Simulation summary

At the r2SCAN level, barium zirconium oxide [I4/mcm, #140] (+2.25% shear strain between [110] and [001]) shows a strain-induced change in total energy of 2.084 meV per atom and a shear stress of 1.991 GPa.

At the r2SCAN level, Ti₂CN [P3̄m1, #164] (P-3m1 order with 100% unlike pairs) shows a unit-cell parameter a of 2.983 angstrom, a unit-cell edge length c of 15.44 angstrom, a volumetric mass density of 5.101 g/cm³ and a mean nearest-neighbour distance of 2.143 angstrom.

According to HSE06, Ca2SnZnO4 [P2/m] (at 16 GPa) has a calculated E_g (direct) of 1.930 eV and a median optical excitation energy of 7.118 eV.

According to AM05, Cd2HgSSe2 [P-3m1] has an electronic DOS in a window of about ±0.2 eV centered on the Fermi energy of 0.340 states/eV per atom.

At the PBEsol level, Ti₅TaC₂ [Pm, #6] shows a cell volume per atom of 14.3 Å3/atom.

According to HSE06, Pt₂Co₄Fe₂Mn [P3m1, #156] (+1% biaxial strain in the (0001) plane) (remark: doubtful: the cells may be in different spin or electronic states, so their differences needn't come from the stated change) has a magnetic moment of 2.10 μB per atom.

At the PET-OMat-S+D3(BJ) (machine-learned potential) level, Au₂Ba₄SbP [P2/m, #10] shows a K_0 of 24 GPa.

According to r2SCAN, Heusler TiCo2Al [Fm-3m] has a cell volume per atom of 12.2 Å3/atom.

According to PBEsol, VCuF₆ [R3̄, #148] (remark: doubtful: two programs disagree under PBEsol; without LO-TO splitting) has a highest optical phonon frequency at Γ of 596 cm^-1.

According to LDA, Al₅C₃N [P6₃mc, #186] has a cell volume per atom of 11.1 Å3/atom. Experimentally, it has a volume of 11.22 Å³/atom (diffraction).

According to PBEsol, praseodymium oxysulphide [P3̄m1, #164] has a heat of formation of -3.14 eV atom⁻¹. When it is measured, the formation enthalpy is -1743 kJ/mol, or -3.612 eV/atom (powder, average of compiled experimental values).

At the PBEsol level, Nb₁₁Ta [Immm, #71] (+1% biaxial strain in the (010) plane) shows an electronic DOS in a window of about ±0.4 eV centered on the Fermi energy of 1.410 states/eV per atom, a strain-induced change in total energy of 1.782 meV per atom and a half-trace of the in-plane stress tensor (compression negative) of 1.572 GPa.